Simulation summary

| Compound | Space group | Case | experiment | Method | Remark | Debye temperature from elastic wave velocities [K] |
|---|---|---|---|---|---|---|
| BaPdO2 | No. 123 | - | - | MACE-MPA-0 (machine-learned potential) | - | 319.2 |
| In4PAs3 | No. 25 | - | - | PBEsol | - | 246.5 |
| L12 MnPt3 | - | - | - | r²SCAN | - | 315.0 |
| CaZnO2 | No. 166 | - | - | rigid-ion Morse (force field) | - | 524.6 |
| ScBi2FeO6 | No. 146 | - | - | PBEsol | not the ground state | 332.1 |
| rocksalt InN | - | - | InN (wurtzite, P63mc): Debye temperature 660 K (calorimetric, calorimetry) | LDA | - | 509.9 |
| TiZn2 | No. 227 | initial space group Fd-3m | - | PET-OMat-S (machine-learned potential) | - | 418.3 |
| In3PAsSb | No. 8 | - | - | SevenNet-0 (machine-learned potential) | - | 181.4 |
| AuAlS2 | P63/mmc | - | - | PBE | - | 280.7 |
| SnGe3 | No. 115 | - | - | LDA | - | 311.8 |
| Cu2InGaO4 | P2/m | - | - | PBEsol | - | 395.8 |
| In3P2As | No. 25 | - | - | PET-OMat-S+D3(BJ) (machine-learned potential) | - | 265.5 |
| cubic SrZrO3 | Pm-3m | - | - | rigid-ion Morse (force field) | - | 597.7 |
| Heusler MnCo2Si | Fm-3m | - | Debye temperature 520 K (calorimetric, low-temperature specific heat) | r²SCAN | - | 612.1 |
| RuNiCu | No. 107 | - | - | PBEsol | - | 438.0 |
| InAl5P6 | No. 25 | - | - | GFN1-xTB (tight binding) | - | 406.0 |
| α-Fe | - | - | Debye temperature 477 K (calorimetric, limit T to 0 K) | PBEsol | - | 516.3 |
| YIn2AlN4 | No. 10 | - | - | LDA | - | 566.5 |
| In2PAs | No. 29 | - | - | PET-MAD-S 1.6 (machine-learned potential) | - | 272.9 |
| InBPAs | No. 25 | - | - | PET-OMAD-S (machine-learned potential) | - | 349.4 |
| HgZn2Te3 | No. 186 | - | - | r²SCAN | - | 186.4 |
| YC2 | P6/mmm | - | - | PBEsol | - | 675.7 |
| CuPt-ordered InGaAs2 | No. 160 | - | - | LDA | doubtful | 279.0 |
| Sc3AlN4 | No. 47 | - | - | r2SCAN+rVV10 | - | 945.5 |
| B2 NiAl | Pm-3m | - | - | PW91 | - | 502.9 |
| Li3LaPSb | No. 156 | - | - | PBE | - | 336.7 |
| Hf3Co4Ni2Si6 | Fmmm | - | - | PET-OMat-S (machine-learned potential) | - | 442.7 |
| Ge8SiC | No. 44 | - | - | PET-OMat-S (machine-learned potential) | - | 376.0 |
| β-quartz SiO2 | - | - | SiO2 (amorphous): Debye temperature 495 K (from elastic constants) | BKS (force field) | - | 444.5 |
| Mg3Al | No. 221 | - | - | PBE | - | 413.6 |
| Ru2FeSn | No. 225 | - | - | PBE | - | 386.9 |
| zuktamrurite (FeP2) | - | - | - | PBE | - | 770.1 |